Simulation summary

| compound | space group | case | measured | theory | remark | result |
|---|---|---|---|---|---|---|
| LiBGeO4 | I-4 | at 6 GPa | - | HSE06@PBE | - | calculated direct band gap 7.104 eV |
| 3C-silicon carbide | F4̄3m, cubic | uniaxially strained by +1.6% along [110] | - | PBEsol | - | wavenumber of the lowest-lying optical phonon at the Brillouin zone centre (negative if imaginary) 769.7 cm^-1 |
| B11 TiAg | - | under biaxial strain of +3% in the (001) plane | - | revPBE | - | near-Fermi-level density of states (DOS, window half-width ≈ 0.2 eV) 0.468 states/eV per atom; average in-plane normal stress (+ tensile, − compressive) 3.148 GPa |
| α-beryllium oxide | - | under 12 GPa pressure | BeO (bromellite, P63mc) at ambient pressure: density 3.017 g/cm³ (single crystal, natural crystals, about 98% BeO); BeO (hexagonal, P63mc) at ambient pressure: a = 2.698, c = 4.38 Å | PBEsol | - | lattice constant a 2.651 Å; lattice parameter c 4.305 Å; D_calc 3.170 g/cm^3; avg. NN distance rNN 1.619 Å; minimum distance from O to its nearest neighbors 1.619 Å; longest center-to-vertex distance in the O coordination polyhedron 1.626 Å |
| Hf₂ZrTaN₄ | I4̄m2, tetragonal | - | - | r2SCAN | - | near-Fermi-level density of states (DOS, window half-width ≈ 0.2 eV) 0.348 states/eV per atom; polycrystalline shear modulus in the Voigt-Reuss-Hill approximation 158.3 GPa; aggregate Young's modulus Y (VRH) 402.4 GPa; second-order elastic constant C11 637.6 GPa; second-order elastic constant C12 121.3 GPa; second-order elastic constant C13 120.3 GPa |
| ordered Mg₀.₇₅Zn₀.₂₅O | Pm3̄m, cubic | under biaxial strain of -3% in the (001) plane | - | PBEsol+D3(BJ) | doubtful | hole eff. mass (directional harmonic avg.) 0.801 m0 |
| RuIr | P6̄m2, hexagonal | - | - | vdW-DF-cx | - | near-Fermi-level density of states (DOS, window half-width ≈ 0.2 eV) 0.900 states/eV per atom |
| sodium iron arsenide | P4/nmm, tetragonal | - | - | PBEsol | - | average volume per atom 17 Å³ per atom |
| L12 AgAu₃ | Pm3̄m, cubic | - | - | SCAN | doubtful: it includes the strain energy of another functional's geometry | ΔE_mix vs. Fm3̄m Au and Fm3̄m Ag -67.98 meV per atom |
| ScGaPAs | R3m, rhombohedral | - | - | PBEsol | - | bulk modulus 66 GPa |
| AlB2-type titanium diboride | - | under 1.5 GPa pressure | - | PBE | - | ρ0 × λ (∥ c) 28.82 10⁻¹⁶ Ω m² |
| WC-type niobium nitride | - | under biaxial strain of +2% in the (112̄0) plane | - | PBEsol | - | wavenumber of the lowest-lying optical phonon at the Brillouin zone centre (negative if imaginary) 493.6 cm^-1 |
| zinc blende beryllium sulfide | - | uniaxially strained by -1.5% along [111] | - | PBEsol | - | calculated direct band gap 5.405 eV |
| titanium orthosilicate | F4̄3m, cubic | - | - | rigid-ion Morse (force field) | without LO-TO splitting | highest phonon wavenumber at q = 0 (without LO–TO splitting) 1058 cm^-1 |
| CuTlSe₂ | I4̄2d, tetragonal | - | volume 24.81 Å³/atom (diffraction) | PET-OMAD-S (machine-learned potential) | - | average volume per atom 25 Å³ per atom |
| fluorite-type SrCl2 | Fm-3m | +1% biaxial strain in the (110) plane | - | PBE+D3(BJ) | - | E_strain 0.965 meV per atom; average in-plane normal stress (+ tensile, − compressive) 0.525 GPa |
| HgZn₂SeTe₂ | I4̄m2, tetragonal | - | - | LDA | - | average volume per atom 27 Å³ per atom |
| 3R-calcium disilicide | - | uniaxially strained by -1.2% along [112̄0] | - | PBE | - | near-Fermi-level density of states (DOS, window half-width ≈ 0.2 eV) 0.232 states/eV per atom; mean carrier speed at the Fermi energy 4.062 10⁵ m/s; polarization-averaged intraband plasma energy 2.427 eV; direction-averaged resistivity scaling figure of merit (ρ0λ) 40.20 10⁻¹⁶ Ω m² |
| copper | - | under biaxial strain of +1.5% in the (001) plane | - | GFN1-xTB (tight binding) | - | E_strain 0.743 meV per atom; average in-plane normal stress (+ tensile, − compressive) 0.544 GPa |
| Li₂ZnGe | F4̄3m, cubic | - | - | r2SCAN | - | ν_VRH 0.167; longitudinal wave speed cL in a polycrystal 5.128 km s⁻¹; isotropic aggregate VS 3.241 km s⁻¹; Debye temperature from elastic wave velocities 437.4 K |
| CaAl₆ | Pm3̄m, cubic | - | - | MACE-MPA-0 (machine-learned potential) | without LO-TO splitting | highest phonon wavenumber at q = 0 (without LO–TO splitting) 438 cm^-1 |
| B2AsSb | P-4m2 | - | - | PBE | - | ΔEf 0.2 eV/atom |
| AlB2-type HfB2 | P6/mmm | - | shear modulus 236 GPa (hexagonal, average shear modulus), Young's modulus 500 GPa (polycrystal) | PBEsol | - | near-Fermi-level density of states (DOS, window half-width ≈ 0.2 eV) 0.100 states/eV per atom; polycrystalline shear modulus in the Voigt-Reuss-Hill approximation 254.0 GPa; aggregate Young's modulus Y (VRH) 575.9 GPa; second-order elastic constant C11 620.5 GPa; second-order elastic constant C12 70.27 GPa; second-order elastic constant C13 128.4 GPa |
| rhombohedral perovskite lanthanum aluminate | - | under biaxial strain of -0.5% in the (0001) plane | - | PBE+D3(BJ) | - | E_strain 0.711 meV per atom; average in-plane normal stress (+ tensile, − compressive) -2.133 GPa |
| ordered AlP₀.₅As₀.₅ | P4̄m2, tetragonal | under biaxial strain of -1% in the (001) plane | - | GFN1-xTB (tight binding) | - | average volume per atom 21 Å³ per atom |
| AuCuIn | F4̄3m, cubic | - | - | LDA | - | calculated electronic band gap 0.0 eV |
| In2AlPAs2 | I-4m2 | - | - | GW (G0W0 from PBEsol) | - | calculated electronic band gap 1.3 eV |
| MgCN2 | R-3m | - | - | PBEsol | - | polycrystalline shear modulus in the Voigt-Reuss-Hill approximation 25.31 GPa; aggregate Young's modulus Y (VRH) 70.22 GPa; second-order elastic constant C11 149.2 GPa; second-order elastic constant C12 45.58 GPa; second-order elastic constant C13 61.53 GPa |
| ZrMoN₂ | P6̄m2, hexagonal | - | - | PBEsol | - | lattice constant a 2.977 Å; lattice parameter c 5.574 Å; D_calc 8.351 g/cm^3; avg. NN distance rNN 2.177 Å |
| AlB2-type NbB2 | P6/mmm | at 8 GPa | NbB2 (P6/mmm) at ambient pressure: Debye temperature 701 K | PET-OMAD-S (machine-learned potential) | - | second-order elastic constant C44 243.1 GPa; ν_VRH 0.183; longitudinal wave speed cL in a polycrystal 8.679 km s⁻¹; isotropic aggregate VS 5.407 km s⁻¹; Debye temperature from elastic wave velocities 858.3 K |
| AlB2N3 | I-4m2 | +1.6% biaxial strain in the (001) plane | - | PBE0@PBE | - | calculated electronic band gap 5.2 eV |
| ScGaAlN₃ | I4mm, tetragonal | - | - | SCAN | - | ΔEf -1.2 eV/atom |